{"formula": "GeSnSi2O8", "sg": "P2/m", "xc": "r²SCAN", "incompressibility [GPa]": 271}
{"formula": "SnSi7Ge3C5", "sg": "Cm", "xc": "DFT-LDA", "incompressibility [GPa]": 132}
{"formula": "Ta4As3P", "sg": "C2", "xc": "PET-OMAD-S (machine-learned potential)", "incompressibility [GPa]": 186}
{"formula": "Bi4SSe5", "sg": "C2/m", "xc": "PET-OMat-S+D3(BJ) (machine-learned potential)", "incompressibility [GPa]": 36}
{"formula": "Cd3ZnMg2O6", "sg": "Cm", "xc": "SevenNet-l3i5 (machine-learned potential)", "incompressibility [GPa]": 105}
{"formula": "Na3Ba5Cs4", "sg": "Amm2", "xc": "MACE-MPA-0 (machine-learned potential)", "incompressibility [GPa]": 5}
{"formula": "PbCa2O4", "sg": "Pbam", "xc": "GGA-PBE", "incompressibility [GPa]": 104}
{"formula": "Sn3Si", "sg": "Fmm2", "xc": "MACE-MPA-0 (machine-learned potential)", "incompressibility [GPa]": 41}
{"formula": "GaIn3As2Sb2", "sg": "Pmm2", "xc": "GGA-PBEsol", "incompressibility [GPa]": 50}
{"formula": "SnPtTe4", "sg": "Imma", "xc": "PET-MAD-S 1.6 (machine-learned potential)", "incompressibility [GPa]": 27}
{"formula": "Sr4H4Br3Cl", "sg": "I4mm", "xc": "GGA-PBE", "incompressibility [GPa]": 31}
{"formula": "Co2Cr3FeO8", "sg": "R-3m", "xc": "SevenNet-0 (machine-learned potential)", "remark": "not the ground state", "incompressibility [GPa]": 161}
{"formula": "TiNb3Mo2C3", "sg": "P3m1", "xc": "MACE-MPA-0 (machine-learned potential)", "incompressibility [GPa]": 235}
{"formula": "Ga4In4Sb7As", "sg": "Pm", "xc": "PET-MAD-S 1.6 (machine-learned potential)", "incompressibility [GPa]": 46}
{"formula": "CuMgZnGaS4", "sg": "I-4", "xc": "SevenNet-0 (machine-learned potential)", "incompressibility [GPa]": 66}
{"formula": "MnZrSrBaO6", "sg": "Pmmm", "xc": "PET-OMat-S (machine-learned potential)", "remark": "not the ground state", "incompressibility [GPa]": 137}
{"formula": "AlGa5P2As4", "sg": "Pm", "xc": "GFN1-xTB (tight binding)", "incompressibility [GPa]": 60}
{"formula": "TiMgO3", "sg": "C2/m", "xc": "MACE-MPA-0 (machine-learned potential)", "incompressibility [GPa]": 107, "lab value": "TiMgO3 (R-3): bulk modulus 161 GPa (single crystal, high-pressure single-crystal X-ray diffraction)"}
{"formula": "Sb2SeTe2", "sg": "C2/m", "xc": "PET-MAD-S 1.6+D3(BJ) (machine-learned potential)", "incompressibility [GPa]": 31, "lab value": "Sb2SeTe2 (R-3m): bulk modulus 44 GPa (powder, high-pressure X-ray diffraction)"}
{"formula": "TiMgB4", "sg": "Immm", "xc": "GGA-PBE", "incompressibility [GPa]": 197}
{"formula": "Co", "sg": "Fm-3m", "xc": "r²SCAN", "incompressibility [GPa]": 216, "lab value": "bulk modulus 187 GPa (fcc)"}
{"formula": "Sc3InGa2N6", "sg": "C2/m", "xc": "GGA-PBEsol", "incompressibility [GPa]": 209}
{"formula": "zincblende GaAs", "sg": "F-43m", "xc": "GGA-PBE", "incompressibility [GPa]": 61, "lab value": "bulk modulus 75 GPa (cubic)"}
{"formula": "NaK3Te2", "sg": "P-4m2", "xc": "GGA-PBE", "incompressibility [GPa]": 15}